## Hg2Nb2O7 (space group Fd-3m)
r2SCAN results
mean atomic volume: 13 Å³/atom

## Sr₂TcO₄ (space group I4/mmm)
r2SCAN results
mean atomic volume: 14 Å³/atom

## SrCr₂(P₂O₇)₂ (space group P1̄)
r2SCAN+U results
mean atomic volume: 12 Å³/atom

## Y₁₀Mn₁₃C₁₈ (space group I4̄3m)
r2SCAN results
mean atomic volume: 13 Å³/atom

## La₆MnGe₂S₁₄ (space group P3)
r2SCAN results
mean atomic volume: 24 Å³/atom

## Sr3Ni2O5 (space group Immm)
r2SCAN+U results
mean atomic volume: 14 Å³/atom

## walstromite (BaCa₂Si₃O₉)
r2SCAN results
mean atomic volume: 13 Å³/atom
expt.: volume 13.27 Å³/atom (diffraction)

## cubic iron(II) disulfide
r2SCAN results
mean atomic volume: 13 Å³/atom
expt.: volume 13.25 Å³/atom (diffraction)